With r²SCAN, we obtain for Al4 La2 Si1 Sn3 (Amm2) a volume of 23.7 Å³ per atom. Calculations on Ba1 Si4 Sr1 (P2/m) with PET-MAD-S 1.6 (machine-learned potential) yield a volume of 24.5 Å³ per atom. With r2SCAN+SOC, we obtain for IrRhZnGa (F-43m) a volume of 13.5 Å³ per atom. Calculations on In1 Ni2 Te1 (Pbcm) with r²SCAN yield a volume of 17.4 Å³ per atom. Calculations on Al4 Cu2 Ti1 (R3m) with EAM (force field) yield a volume of 15.7 Å³ per atom. Calculations on Mg5In (R32) with PET-OMat-S (machine-learned potential) yield a volume of 22.8 Å³ per atom. With GGA-PBEsol, we obtain for WIr2In (P4/mmm) a volume of 15.6 Å³ per atom. With MACE-MPA-0 (machine-learned potential), we obtain for C1 Hf1 Te1 Zr1 (P$\bar{3}$m1) a volume of 17.7 Å³ per atom. Calculations on Nb1 Pt1 Se4 Sn2 Te4 (P2/m) with SCAN+rVV10 yield a volume of 27.4 Å³ per atom. In experiments on NaS (R-3m), the volume is 26.23 Å³/atom (diffraction). Calculations on beta-disodium disulfide (P6$_{3}$/mmc) with PBEsol+D3 yield a volume of 20.8 Å³ per atom. With GGA-PBEsol, we obtain for Pt1 Rh1 Ti1 Zn1 (I$\bar{4}$m2) a volume of 14.0 Å³ per atom. Experiment gives FeSi2 (P4/mmm) a volume of 12.47 Å³/atom (diffraction). With PET-MAD-S 1.6 (machine-learned potential), we obtain for linzhiite (iron disilicide) a volume of 12.1 Å³ per atom. Calculations on Cl4 O3 S1 U2 (R3m) with MACE-MPA-0+D3(BJ) (machine-learned potential) yield a volume of 24.3 Å³ per atom. With BEEF-vdW, we obtain for Ba1 Cu2 Ge6 Sr1 (Amm2) a volume of 21.6 Å³ per atom. Calculations on Al1 Ga4 Ir1 (I4/mcm) with HSE yield a volume of 16.7 Å³ per atom. With GGA-PBEsol, we obtain for Cd1 Mg1 Te4 Zn2 (R3m) a volume of 30.8 Å³ per atom. Calculations on Ge2 K2 Pb1 Se4 (C2/m) with MACE-MPA-0 (machine-learned potential) yield a volume of 29.6 Å³ per atom. Calculations on Cu4 Hg1 Se4 Sn2 Te4 Zn1 (Amm2) with r²SCAN yield a volume of 26.7 Å³ per atom. With EAM (force field), we obtain for Ta8Mo (I4/mmm) a volume of 17.7 Å³ per atom. Calculations on ZrIrNi (P21/m) with GGA-PBEsol yield a volume of 15.6 Å³ per atom. With rev-vdW-DF2, we obtain for SiTe2 (Ibam) a volume of 33.5 Å³ per atom. Calculations on Ca1 F6 In1 (Fm$\bar{3}$m) with PET-MAD-S 1.6 (machine-learned potential) yield a volume of 20.0 Å³ per atom. Calculations on La3Ag2 (Fmmm) with r²SCAN yield a volume of 29.6 Å³ per atom. With r²SCAN, we obtain for Ga2SiSe (I-42d) a volume of 23.1 Å³ per atom.